Calculations on the CaCuP (11-20) surface [#194] (6.0 Å thin film) with r²SCAN yield an electron affinity of 3.42 eV.
With GGA-PBEsol, we obtain for a freestanding sheet of Sn2Ge2TeSe7 (remark: doubtful) an electron affinity of 5.50 eV.
With LDA, we obtain for a freestanding sheet of WMoS3Se [#6] (1L nanosheet) (remark: doubtful) an electron affinity of 4.21 eV.
With LDA, we obtain for a (110) slab of BP (approximately 8 Å thick, with N on the outermost P sites) an electron affinity of 4.85 eV.
Calculations on the (010) surface of Bi2Sb2S3Te3 [Cm] (4.1 Å film) with HSE yield an electron affinity of 3.33 eV.
Calculations on the tetragonal SrHfO3 (100) surface [#140] (8.6 Å thin film) with GGA-PBEsol yield an electron affinity of 2.33 eV.
With r²SCAN, we obtain for a sheet of CrSiTe3 [R-3] (1 layer) an electron affinity of 4.31 eV.
Calculations on a freestanding sheet of InSe [#160] (2 ML) with LAK yield an electron affinity of 4.15 eV. In the lab, InSe (layered, R3m) shows an electron affinity of 4.45 eV (few layers).
Calculations on the (100) surface of GaAl4P3As2 [Imm2] (7.9 Å film) with revPBE yield an electron affinity of 4.08 eV.
With PBE+D3, we obtain for the Mg2CdZnO4 (010) surface [#38] (12.0 Å thin film) an electron affinity of 4.41 eV.
With GGA-PBEsol, we obtain for the (11-20) surface of Pb4SnSe5 [R-3m] (8.6 Å film) an electron affinity of 3.76 eV.
With GGA-PBEsol, we obtain for the Ga3AlAs2Sb2 (11-20) surface [#156] (10.5 Å thin film) an electron affinity of 4.04 eV.
Calculations on a freestanding sheet of Al3GaTeSeS2 with r²SCAN (remark: doubtful) yield an electron affinity of 3.64 eV.
Calculations on a freestanding sheet of Sb4AsTe4Br [#8] (2 ML) with PBE+D3(BJ) (remark: doubtful) yield an electron affinity of 4.86 eV.
Calculations on a sheet of 3R-MoSe2 [R3m] (3 layers) with PBE+D3(BJ) (remark: doubtful) yield an electron affinity of 4.09 eV.
With GGA-PBEsol, we obtain for the Sc2GaN3 (10-10) surface [#164] (5.4 Å thin film) an electron affinity of 3.27 eV.